First-principles data

r2SCAN+D3(BJ) run on Hf3TiO8 (Pmm2) finished: heat of formation = -3.63 eV atom⁻¹
PET-MAD-S 1.6 (machine-learned potential) run on Zr₃La₂Li₂Se₁₀ (I4/mmm), at 4 gigapascals finished: volume per atom = 23.1 Å3/atom
DFT-PBE run on NiSi₂ (Fm3̄m), +2% (111) biaxial strain (remark: doubtful) finished: energy relative to the unstrained structure = 7.588 meV per atom
optB86b-vdW run on ZrHfN (Cmmm), uniaxial strain ε = +2% along [010] finished: density of electronic states g(E) within roughly 0.2 eV on either side of the Fermi level = 0.478 states/eV per atom
DFT-PBEsol run on Zr₂SiGe (Pmmm), in the unit cell of Ti₂SiGe finished: mean Fermi velocity ⟨vF⟩ = 6.595 10⁵ m/s
DFT-PBEsol run on CsCu3S2 (C2/m) finished: min. optical phonon freq. at Γ (imag. as negative) = 29.44 cm^-1
LAK run on SnGe₄Se₂Te₃ (Cm) (remark: doubtful: it includes the strain energy of another functional's geometry) finished: heat of formation = 0.05 eV atom⁻¹
DFT (LDA) run on GaAl2Sb3 (Cc) (remark: doubtful: it includes the strain energy of another functional's geometry) finished: energy relative to the ordered Imm2 structure = -0.050 meV per atom
DFT-PBE run on SnSi₇C₈ (Cm), uniaxial ε_[001] = -4.5%, ε⊥ = 0 finished: harmonic mean of the directional hole effective masses = 1.583 m_0, energy relative to the unstrained structure = 32.43 meV per atom, uniaxial normal stress (compression negative) = -21.14 GPa
DFT-PBEsol run on Hg₄SeTe₃ (P3m1) finished: density = 7.900 g/cm^3, avg. NN distance rNN = 2.761 Å, a = 4.542 Å, lattice parameter c = 14.88 Å, mean bond length between the Hg site and its 4 nearest neighbours = 2.785 Å
GFN1-xTB (tight binding) run on Ga₃AlP₄ (P4̄3m), -1.5% (001) biaxial strain finished: min. optical phonon freq. at Γ (imag. as negative) = 88.97 cm^-1
PET-MAD-S 1.6 (machine-learned potential) run on Co₂Pt₂GeSi₃ (Pm), -1.2% (001) biaxial strain finished: energy relative to the unstrained structure = 3.741 meV per atom, average in-plane normal stress (+ tensile, − compressive) = -3.709 GPa
EAM (force field) run on NiCoMoTi (F4̄3m) finished: longitudinal wave speed cL in a polycrystal = 4.936 km s⁻¹, polycrystalline shear wave velocity = 2.130 km s⁻¹, Debye temperature ΘD from the average sound velocity = 296.3 K
DFT-PBEsol run on VOCl, 2D sheet, in-plane strain: +2.4%, biaxial finished: density of electronic states g(E) within roughly 0.2 eV on either side of the Fermi level = 0.763 states/eV per atom, spin polarisation near the Fermi level = 99.55 %, max. atomic spin moment ms = 1.856 Bohr magnetons, average in-plane stress (tensile positive) = 3.717 N/m
GW (G0W0 from PBE) run on cubic perovskite SnPbO₃, in the unit cell of CaSnO₃ finished: theoretical Eg = 2.86 eV [experiment: unstrained SnPbO3 (Fd-3m): band gap = 2.8 eV (powder, UV-vis diffuse reflectance)]
DFT (LDA) run on ZrS₂, 2D sheet, in the unit cell of SnS₂ finished: theoretical Eg = 1.00 eV